Simulation summary

- tetragonal hafnium oxide, (100)-oriented surface, film 5.3 angstroms in thickness: HSE06@PBE ionization potential 5.80 eV
- SrTiO3 (R3m): MACE-MPA-0 (machine-learned potential) atomic volume 12.4 Å³/atom; vs lab value: SrTiO3 (Pm-3m): volume 11.91 Å³/atom (diffraction)
- Cd4SSeTe2 (Pm), Sb substituting for S, 1 in 4: PBEsol (remark: doubtful) net magnetic moment of the simulation cell (spin only) 0.237 μ_B, maximum spin magnetic moment on a single atom 0.036 μ_B
- BiGe2Sb2ScTe8 (#160): rev-vdW-DF2 ρ_calc 6.309 g cm⁻³, average nearest-neighbor distance 2.952 Å, lattice parameter a 4.266 Å, unit cell dimension c 83.33 Å, mean Bi–neighbor distance (6 nearest neighbors) 3.154 Å, mean Sc–neighbor distance (6 nearest neighbors) 2.961 Å
- InAuNiSn (P3m1), (11-20) surface, 6.3 Å film: PBE density of electronic states g(E) within roughly 0.2 eV on either side of the Fermi level 0.561 states/eV per atom
- GeSiW (#65), Si-site As, 1-in-12 replacement: PBE density of electronic states g(E) within roughly 0.4 eV on either side of the Fermi level 0.211 states/eV per atom
- TaNbC (P3m1): MACE-MPA-0 (machine-learned potential) atomic volume 13.9 Å³/atom
- ordered Ge0.875Si0.125 (#12), (001)-oriented surface, d_slab = 8.0 Å, hydrogen termination: PBEsol film thickness t between the outermost non-hydrogen atom centers 5.908 Å, smallest separation between two non-hydrogen atoms 2.388 Å
- magnesium metasilicate (#72): PBE+D3(BJ) (remark: doubtful: it includes the strain energy of another functional's geometry) ΔH_f -2.67 eV atom⁻¹; vs lab value: MgSiO3 (enstatite, Pbca): formation enthalpy -1548.9 kJ/mol (298 K)
- CHf4N5Zr2 (#8): PBEsol atomic volume 11.6 Å³/atom
- GeSi2N4 (Cc): PBEsol lattice parameter a 6.538 Å, b-axis lattice constant 9.332 Å, unit cell dimension c 5.686 Å, ρ_calc 4.320 g cm⁻³, average nearest-neighbor distance 1.754 Å, angle β between the conventional lattice vectors a and c 125.0 deg
- ordered HfSnS1.5Se2.5 (#8), isolated sheet, 2 monolayers: r2SCAN+D3(BJ) hole effective mass m_h* harmonically averaged over directions 0.356 m_e
- MgCd2ZnS4 (P3m1): PBEsol hole effective mass m_h* harmonically averaged over directions 0.471 m_e, G_Hill 19.37 GPa, polycrystalline Young's modulus (Hill) 52.72 GPa, elastic stiffness c11 88.72 GPa, elastic stiffness c12 51.28 GPa
- PtSiZr (#62), neutral Pt antisite on the Zr site, 24-atom host supercell, chemical potentials taken from the elemental phases: r²SCAN energy of formation 2.76 eV
- chalcopyrite silver gallium sulfide, (110)-oriented surface, film 4.1 angstroms in thickness: r2SCAN+D4 E_surf 0.51 J m-2
- Pb3S2Se (#164), (11-20)-oriented surface, film 8.6 angstroms in thickness: PBEsol ionization potential 4.69 eV
- ordered InSb0.1P0.3As0.6 (#1): RPBE (remark: doubtful: it includes the strain energy of another functional's geometry) mixing enthalpy with respect to C2 In5P2As3 and C2 In5Sb2As3 7.609 meV per atom
- MoSi6W2 (#12), (100)-oriented surface, film 3.9 angstroms in thickness: r2SCAN+SOC density of electronic states g(E) within roughly 0.2 eV on either side of the Fermi level 0.777 states/eV per atom
- A15 IrMo3: MS2 density of electronic states g(E) within roughly 0.4 eV on either side of the Fermi level 1.110 states/eV per atom
- ordered Cd0.2Zn0.8Te (#8), neutral missing Zn atom (site 3 of 4), supercell of 30 atoms: PBE (remark: doubtful) net magnetic moment of the simulation cell (spin only) 0.191 μ_B, maximum spin magnetic moment on a single atom 0.017 μ_B
- ordered Cd0.5Zn0.5Se (#160), (11-20)-oriented surface, film 8.3 angstroms in thickness: PBEsol average nearest-neighbor distance 2.451 Å, height difference between the highest and lowest nuclei in the film 6.928 Å, minimum interatomic distance 2.384 Å
- IrRu (#123), (110)-oriented surface, film 7.6 angstroms in thickness: PET-OMat-S (machine-learned potential) E_surf 3.09 J m-2
- ordered WSe1.5S0.5 (#8), isolated sheet, 1-layer slab: PET-MAD-S 1.6+D3(BJ) (machine-learned potential) cleavage energy E_cl 0.46 J m-2
- monoclinic Ga2S3 (Cc): PBEsol atomic volume 21.6 Å³/atom; vs lab value: volume 21.34 Å³/atom (294 K, diffraction)
- C (R-3m), under +0.5% of biaxial strain in the (111) plane: r²SCAN theoretical widest band gap in the vicinity of the Fermi level 4.306 eV, theoretical occupied-unoccupied gap 4.306 eV; vs lab value: unstrained C (diamond): band gap 5.5 eV (indirect, CVD diamond, EELS)
- 2H-silicon carbide, (10-10)-oriented surface, d_slab = 8.0 Å, hydrogen termination: PBEsol electron affinity χ 2.11 eV
- Al5Co4Ti3 (#6), Ti-site Mn (site 3 of 3), 1-in-6 replacement: PET-OMat-S (machine-learned potential) substitution energy 0.93 eV
- 3R-molybdenum disulfide (#160), isolated sheet, 2 monolayers: r2SCAN+D3(BJ) (remark: doubtful) electron affinity χ 4.34 eV; vs lab value: MoS2 (P63/mmc): electron affinity 4 eV
- Ga2Al3As5 (Imm2), (100) surface, 8.1 Å film: SevenNet-0 (machine-learned potential) E_surf 0.57 J m-2
- GaMg6Sb (#25), neutral missing Mg atom (site 4 of 4), 32-atom host supercell, chemical potentials taken from the elemental phases: PBEsol (remark: doubtful) energy of formation 0.41 eV
- Bi2LaLi (#129): PET-OMat-S (machine-learned potential) atomic volume 28.8 Å³/atom
- zinc blende cadmium telluride, (110)-oriented surface, film 9.4 angstroms in thickness: PBEsol+D3(BJ) theoretical E_g (direct) 1.507 eV; vs lab value: bulk CdTe (F-43m): band gap 1.44 eV (298 K)